{"compound": "RbSb₂", "space_group": "#12", "method": "HSE06@PBE", "computed band gap [eV]": 0.8}
{"compound": "AgBiCl4", "system": "sheet, +2% uniaxial strain along a shortest lattice vector", "method": "DFT-PBE", "ionization energy [eV]": 6.6}
{"compound": "LaPbAlTiO6", "space_group": "F-43m", "system": "+3% uniaxial strain along [001], other dimensions held", "method": "DFT-PBEsol", "mean distance to the nearest neighbour [Å]": 2.081, "shortest distance from Ti to its first shell of neighbours [Å]": 1.947, "longest distance from Ti to its first shell of neighbours [Å]": 1.995}
{"compound": "MgMnOS", "space_group": "#8", "system": "+3.6% axial strain in the [100] direction", "method": "DFT-PBEsol", "largest spin moment on one atom [μB]": 4.033}
{"compound": "HfTiCo₃GeSi₃", "space_group": "#6", "system": "[010]–[001] shear strain: +2.25%", "method": "WC", "density of states within about 0.2 eV of the Fermi level [states/eV per atom]": 0.685}
{"compound": "HfZrNb₂N₄", "space_group": "#25", "method": "SCAN", "density of states within about 0.2 eV of the Fermi level [states/eV per atom]": 0.419}
{"compound": "HfC", "space_group": "Fm-3m", "system": "on the lattice of HfN", "method": "DFT-PBE", "bulk modulus [GPa]": 320, "lab value": "unstrained HfC (Fm-3m): bulk modulus = 242 GPa (room-temperature experiment of Brown et al. 1966)"}
{"compound": "TiAlO₃", "space_group": "#161", "system": "lattice parameters set to AlInO₃ values", "method": "DFT (LDA)", "net magnetic moment [μB/atom]": 0.2}